DFT results

At the DFT-r2SCAN level, Rh2O3(II)-type indium oxide shows an a-axis length of 7.991 angstrom, a b lattice parameter of 5.527 angstrom, a lattice constant c of 5.622 angstrom, a crystallographic density D_x of 7.427 g/cc, a ⟨d_NN⟩ of 2.146 angstrom and a shortest In nearest-neighbor distance of 2.139 angstrom. As measured, it has a = 7.929, b = 5.482, c = 5.59 Å (powder, on the paper's own axes). As measured, In2O3 (phase not stated) has a density of 7.179 g/cm³ (cubic).
According to rev-vdW-DF2, ordered W0.5Mo0.5SeTe [P-6m2] (+2.4% biaxial strain parallel to (0001)) (remark: doubtful: the gap is so narrow that the bands may be inverted) has an electron effective mass m* of 0.66 mₑ.
According to DFT (LDA), SiTeZn3 [Pmmm] has a DOS within ~0.2 eV of E_F of 0.303 states/eV per atom.
At the RPBE level, a sheet of MoSe2 (-0.5% biaxial strain in its plane) shows an electron affinity χ of 3.82 eV.
According to WC+U, NaFeO2 (sodium ferrite) [C2/m] (-0.5% biaxial strain parallel to (100)) has a largest atomic spin magnetic moment of 4.162 μ_B. In experiments on unstrained NaFeO2 (β, Pna21), the ordered moment is 4.2 μB (for Fe, 290 K).
According to r2SCAN+SOC, Lu [P63/mmc] has a computed energy band gap of 0.00 eV. In experiments on Lu (P63/mmc), the band gap is 0 eV (a metal, no gap).
According to DFT (LDA), ordered CsPbCl0.5Br2.5 [Fmm2] (-0.8% biaxial strain parallel to (010)) has a cell volume per atom of 35.6 Å³/atom.
According to DFT-PBEsol, ordered Cd0.4Hg0.6Se0.2Te0.8 [Imm2] has a cell volume per atom of 33.3 Å³/atom.
At the GFN1-xTB (tight binding) level, ordered Ga0.75Al0.25P0.5As0.5 [Amm2] (-1.2% axial strain in the [010] direction) shows a cell volume per atom of 22.6 Å³/atom.
At the WC level, LaScO3 [P3m1] shows an enthalpy of formation of -3.61 eV/atom.
At the DFT-PBEsol level, La2Na2O10Ti3 [I4/mmm] (+3% biaxial strain parallel to (001)) shows an electron effective mass m* of 0.63 mₑ.
According to DFT-PBEsol, PbRuO3 [Pm-3m] has a DOS within ~0.2 eV of E_F of 0.644 states/eV per atom, a spin polarization near the Fermi level of -0.86 % and a largest atomic spin magnetic moment of 0.645 μ_B.